Simulation summary

| Compound | Symmetry | System | Theory | Remark | Result | measured |
|---|---|---|---|---|---|---|
| Bi4O3(BO3)2 | P21/c | on the r2SCAN+rVV10 structure | DFT (r2SCAN) | of the electrons alone, at long wavelengths | refractive index 2.25; birefringence 0.0391 | - |
| corundum-type Mg4Ta2O9 | P-3c1 | - | revPBE+D3 | of the electrons alone, at long wavelengths | refractive index 1.95; birefringence 0.0213 | - |
| BaGa₂Si₂O₈ | C2/c | using r2SCAN+D4 cell and atomic positions | DFT (r2SCAN) | of the electrons alone, at long wavelengths | refractive index 1.65; birefringence 0.0171 | - |
| TbPO₄ | I4₁/amd | - | PBE+D3 | of the electrons alone, at long wavelengths | refractive index 1.82; birefringence 0.111 | refractive index 1.677 (at 589 nm, in the basal plane) |
| mullite-type BiMn₂O₅ | - | - | PBE+D3 | of the electrons alone, at long wavelengths | refractive index 3.19; birefringence 0.150 | - |
| fluorite CaF₂ | - | - | DFT (PBEsol) | of the electrons alone, at long wavelengths | refractive index 1.52; birefringence 0.000 | refractive index 1.43 (fluorite, at 1000 nm); CaF2 (Fm-3m): size of the birefringence 0.0025 (evaporated film, from columnar microstructure, optic axis normal to film) |
| spinel ZnCr₂O₄ | - | using r2SCAN+D4 cell and atomic positions | hybrid DFT (HSE06) | on the structure from r²SCAN+D4, of the electrons alone, at long wavelengths | refractive index 2.09; birefringence 0.000 | - |
| NaCl-type SrS | - | - | revPBE | of the electrons alone, at long wavelengths | refractive index 2.12; birefringence 0.000 | refractive index 2.107 (at 589 nm, 298 K) |
| Gd₂CuO₄ (gadolinium copper oxide) | I4/mmm | after r2SCAN+U structural relaxation | r2SCAN+U with independent particles and HSE06's gap, at 589 nm | - | refractive index 2.26; birefringence 0.359 | - |
| CaNb₂O₆ (calcium niobium oxide) | Pbcn | - | PBE0 | of the electrons alone, at long wavelengths | refractive index 2.01; birefringence 0.103 | refractive index 2.08 (fersmite, at 589 nm, middle principal value, natural mineral, about 6 wt% rare-earth oxides and 2 wt% TiO2) |
| CsCl-type CsBr | - | - | hybrid DFT (HSE06) | of the electrons alone, at long wavelengths | refractive index 1.67; birefringence 0.000 | refractive index 1.66 (mid-IR optics) |
| 6H-Ba₃ZnSb₂O₉ | - | - | r2SCAN0 | of the electrons alone, at long wavelengths | refractive index 1.89; birefringence 0.0271 | - |
| zinc-blende ZnSe | - | - | hybrid DFT (HSE06) | of the electrons alone, at long wavelengths | refractive index 2.46; birefringence 0.000 | refractive index 2.6 (cubic, single crystal, at 633 nm) |
| paraelectric SbSI | - | - | revPBE+D3 | of the electrons alone, at long wavelengths | refractive index 3.40; birefringence 0.848 | SbSI (phase not stated): refractive index 3.8 (greatest principal value) |
| rock-salt LiBr | Fm-3m | - | RPBE | of the electrons alone, at long wavelengths | refractive index 1.80; birefringence 0.000 | refractive index 1.784 (at 589.3 nm) |
| cubic SrTiO3 | Pm-3m | - | BLYP | of the electrons alone, at long wavelengths | refractive index 2.50; birefringence 0.000 | refractive index 2.49; SrTiO3 (phase not stated): size of the birefringence 0.0024 (single crystal, fully 18O-substituted, approximate low-temperature maximum, under 1.40 kV/cm along [110], rotating analyzer) |
| alpha-CsCl | - | - | HSE06+D3 | of the electrons alone, at long wavelengths | refractive index 1.66; birefringence 0.000 | refractive index 1.62 (cubic, single crystal, at 2000 nm, 298 K) |
| Ag₂Mo₂O₇ (silver molybdenum oxide) | P1̄ | - | r2SCAN0 | of the electrons alone, at long wavelengths | refractive index 2.07; birefringence 0.144 | - |
| zinc-blende ZnS | F4̄3m | with r2SCAN cell and atomic positions | r2SCAN with independent particles and G0W0's gap, at long wavelengths | - | refractive index 2.24; birefringence 0.000 | refractive index 2.35 (cubic, at 633 nm, bulk, mean index); ZnS (wurtzite, P63mc): size of the birefringence 0.004 (single crystal, at 1400 nm) |
| Be3Al2Si6O18 | P6/mcc | - | DFT (r2SCAN) | of the electrons alone, at long wavelengths | refractive index 1.55 | refractive index 1.575 (beryl, single crystal, at 589 nm, mean index, emerald variety) |
| chalcopyrite CuGaS₂ | - | - | RPBE | of the electrons alone, at long wavelengths | refractive index 2.97; birefringence 0.00915 | refractive index 2.67 (chalcopyrite), size of the birefringence 0.0057 (ne < no) |
| Ca₄PrO(BO₃)₃ | Cm | - | HSEsol | of the electrons alone, at long wavelengths | refractive index 1.72; birefringence 0.0319 | - |
| cubic double perovskite Ba₂MgWO₆ | - | with r2SCAN cell and atomic positions | r2SCAN with independent particles and HSE06's gap, at long wavelengths | - | refractive index 2.09; birefringence 0.000 | - |
| NaBrO₃ | P2₁3 | - | r2SCANh | of the electrons alone, at long wavelengths | refractive index 1.61; birefringence 0.000 | refractive index 1.617 (single crystal, at 589 nm, 298 K) |
| antifluorite Mg₂Si | - | - | DFT (LDA) | of the electrons alone, at long wavelengths | refractive index 3.94; birefringence 0.000 | refractive index 4 (at 550 nm, approximate value) |
| NaI | Fm-3m | - | DFT (r2SCAN) | of the electrons alone, at long wavelengths | refractive index 1.78; birefringence 0.000 | refractive index 1.85 (emission peak 415 nm) |
| Na₂WO₄ (sodium tungsten oxide) | Fd3̄m | - | HSE06+D3 | of the electrons alone, at long wavelengths | refractive index 1.64; birefringence 0.000 | refractive index 1.679 (powder, at 589 nm, grain immersion) |
| rock-salt LiF | - | with r2SCAN cell and atomic positions | r2SCAN with independent particles and HSE06's gap, at long wavelengths | - | refractive index 1.39; birefringence 0.000 | refractive index 1.3921 (at 589.3 nm, 294 K) |
| zinc-blende CdTe | F-43m | - | DFT (r2SCAN) | of the electrons alone, at long wavelengths | refractive index 2.74; birefringence 0.000 | refractive index 2.67 (at 2000 nm) |
| alpha-Bi₂O₂(SeO₃) | Aem2 | - | BLYP | of the electrons alone, at long wavelengths | refractive index 2.17; birefringence 0.172 | - |
| hexagonal LiIO₃ | - | with r2SCAN cell and atomic positions | r2SCAN with independent particles and G0W0's gap, at 589 nm | - | refractive index 1.88; birefringence 0.198 | refractive index 1.883 (hexagonal, at 633 nm), size of the birefringence 0.15 (α, single crystal, approximate, no - ne) |
| Ba(N₃)₂ | P2₁/m | - | DFT (PBEsol) | of the electrons alone, at long wavelengths | refractive index 1.78; birefringence 0.342 | - |